First-principles data

With hybrid DFT (HSE06), we obtain for monoclinic CaBiS<sub>2</sub>Br in C2/m a calculated max. energy gap near E<sub>F</sub> of 2.707 eV and a calculated HOMO-LUMO gap of 2.707 eV. With Stillinger-Weber (force field), we obtain for rhombohedral HgZn<sub>4</sub>S<sub>2</sub>Te<sub>3</sub> in R3m an elastic tensor component C<sub>44</sub> of 22.79 GPa, a ν<sub>H</sub> of 0.344, a longitudinal acoustic velocity (polycrystalline average) of 4.468 km s⁻¹, a transverse sound velocity v<sub>t</sub> of the polycrystalline aggregate of 2.181 km s⁻¹ and a Θ<sub>D</sub> (elastic) of 247.2 K. With r²SCAN+rVV10, we obtain for the orthorhombic Cd<sub>3</sub>Zn<sub>2</sub>Se<sub>2</sub>Te<sub>3</sub> (100) surface in Imm2 (8.7 Å slab) an EA of 3.77 eV. With PET-OMAD-S (machine-learned potential), we obtain for a neutral Al vacancy defect in hexagonal Pd<sub>5</sub>Al<sub>3</sub> in P6<sub>3</sub>/mcm (Al-rich environment, 32 atoms per supercell) an E<sub>f</sub> of 2.63 eV. Calculations on the (100) surface of Mn3B4 in Immm (4.4 Å film) with HSE03 (remark: doubtful) yield a workfunction of 4.25 eV. Calculations on a film with its surfaces parallel to the (10-10) planes of Zr<sub>6</sub>PdSe<sub>2</sub> (slab thickness of about 13 Å, indexed in the ordered cell, Zr atoms nearest the surface replaced with Hf) with MS-B86bl yield a workfunction of 3.52 eV. With N12-SX, we obtain for a 2D sheet of HfTiSnS6 in R3 (1 layer) a calculated E<sub>g</sub> of 1.41 eV. With DFT (r2SCAN), we obtain for the orthorhombic HfZrCoNi (110) surface in Amm2 (3.8 Å slab) a DOS within ~0.2 eV of E<sub>F</sub> of 0.939 states/eV per atom. Calculations on P substituting for C in V4AgGaC2 in P-6m2 (1 in 8) with DFT (LDA) yield a DOS within ~0.4 eV of E<sub>F</sub> of 0.667 states/eV per atom. Calculations on neutral La on the Sr site in monoclinic Sr<sub>2</sub>LaSbO<sub>6</sub> in P2<sub>1</sub>/c (periodic cell with 40 atoms) with hybrid DFT (HSE06) yield a calculated max. energy gap near E<sub>F</sub> of 4.164 eV and a calculated HOMO-LUMO gap of 0.000 eV. With rVV10, we obtain for a sheet of Sc2S2BrI in Pmm2 (2 layers) a cleavage energy E<sub>cl</sub> of 0.29 J/m². With r²SCAN+rVV10, we obtain for monoclinic Ag<sub>4</sub>HgGe<sub>2</sub>S<sub>7</sub> in Cc an enthalpy of formation of -0.34 eV atom⁻¹. In the lab, undoped TeO3 (VF3-type rhombohedral (phase I, beta-TeO3), R-3c) shows a band gap of 3.25 eV (powder). With hybrid DFT (HSE06), we obtain for Zr incorporated on the Te sublattice in beta-tellurium(VI) oxide (1/8 substitution) a calculated max. energy gap near E<sub>F</sub> of 2.366 eV, a calculated HOMO-LUMO gap of 0.000 eV, a net spin magnetization integrated over the cell of 2 μ_B and a largest single-site spin moment (m<sub>max</sub>) of 0.171 μ_B. With optB88-vdW, we obtain for an ultrathin sheet of monoclinic TiPtSe<sub>4</sub> in C2/m (2L) an ionisation energy of 5.46 eV. Calculations on Nb incorporated on the Ti sublattice in tetragonal MgTiPd in P4/nmm (1/8 substitution) with DFT-PBEsol yield a substitution energy of 0.41 eV. Calculations on the orthorhombic MgScGa (001) surface in Pnma (8.3 Å slab) with DFT (r2SCAN) yield a workfunction of 3.99 eV. Calculations on a neutral Ga vacancy defect (site 1 of 2) in monoclinic Mg<sub>3</sub>Ga<sub>2</sub>GeO<sub>8</sub> in Cm (28-atom host supercell, chemical potentials taken from the elemental phases) with SevenNet-0 (machine-learned potential) yield an E<sub>f</sub> of 8.21 eV. Calculations on monoclinic Mg<sub>2</sub>AgInS<sub>4</sub> in Cm with AM05 (remark: doubtful) yield a m<sub>h</sub>* (harmonic average over directions) of 0.917 m₀. Calculations on Na incorporated on the Ti sublattice in monoclinic ordered Zr<sub>0.5</sub>Ti<sub>0.5</sub>Te<sub>2</sub> in P2/m (1/4 substitution) with HSE06+D3(BJ) yield a substitution energy of 2.39 eV. With HISS, we obtain for a (11-20) film of LaAuAs (about 9 Å thick (on the ordered crystal's own axes), with Cu for the outermost Au) a calculated E<sub>g</sub> of 0.00 eV. With DFT (LDA), we obtain for neutral Ti on the Ga site in tetragonal TiGaAl in I4<sub>1</sub>/amd (24-atom host supercell, chemical potentials taken from the elemental phases) (remark: doubtful: it includes the strain energy of another functional's geometry) an E<sub>f</sub> of 0.40 eV. Calculations on orthorhombic lithium zinc orthogermanate in Pmn2<sub>1</sub> with DD-r²SCANH yield a calculated max. energy gap near E<sub>F</sub> of 6.820 eV and a calculated HOMO-LUMO gap of 6.820 eV. With vdW-DF-cx, we obtain for trigonal ordered Zr<sub>0.75</sub>Ti<sub>0.25</sub>As in P3m1 a DOS within ~0.4 eV of E<sub>F</sub> of 0.415 states/eV per atom. Calculations on tetragonal Sr<sub>2</sub>CaAu<sub>2</sub> in P4/mbm with DFT (r2SCAN) yield a unit cell dimension a of 8.208 angstrom and a lattice constant c of 4.542 angstrom. With DFT (r2SCAN), we obtain for monoclinic Nb<sub>11</sub>AsTe<sub>4</sub> in Cm a unit cell dimension a of 10.30 angstrom, a unit cell dimension b of 10.63 angstrom and a lattice constant c of 7.443 angstrom. Calculations on the hexagonal ScAgSn (11-20) surface in P-6m2 (4.7 Å slab) with vdW-DF (remark: doubtful: it includes the strain energy of another functional's geometry) yield a γ<sub>surf</sub> of 0.86 J/m². With hybrid DFT (HSE06), we obtain for Ir3Rh3TiAl in Fmmm a calculated E<sub>g</sub> of 0.00 eV. Calculations on BaLaPSe in R3m with DFT-PBEsol yield an elastic tensor component C<sub>44</sub> of 40.76 GPa, a ν<sub>H</sub> of 0.259, a longitudinal acoustic velocity (polycrystalline average) of 4.328 km s⁻¹, a transverse sound velocity v<sub>t</sub> of the polycrystalline aggregate of 2.469 km s⁻¹ and a Θ<sub>D</sub> (elastic) of 260.9 K. With DFT-PBEsol, we obtain for As incorporated on the N sublattice (site 3 of 3) in orthorhombic Mg<sub>2</sub>GaPN<sub>4</sub> in Pmn2<sub>1</sub> (1/16 substitution) a substitution energy of 2.75 eV. Calculations on Ru incorporated on the Ta sublattice in double perovskite strontium yttrium tantalate (1/4 substitution) with DFT-PBEsol (remark: doubtful: two programs disagree under PBEsol) yield a largest single-site spin moment (m<sub>max</sub>) of 1.658 μ_B. Calculations on cubic TaZn<sub>7</sub> in Fm-3m with DFT (r2SCAN) yield a unit cell dimension a of 7.792 angstrom. With DFT (r2SCAN), we obtain for monoclinic Na<sub>2</sub>LiCa<sub>6</sub>N<sub>3</sub>Se<sub>3</sub> in C2/m a m<sub>h</sub>* (harmonic average over directions) of 0.492 m₀ and an energy relative to the composition-weighted average of LiCa<sub>2</sub>NSe and NaCa<sub>2</sub>NSe in their P4/mmm forms of -2.149 meV atom⁻¹.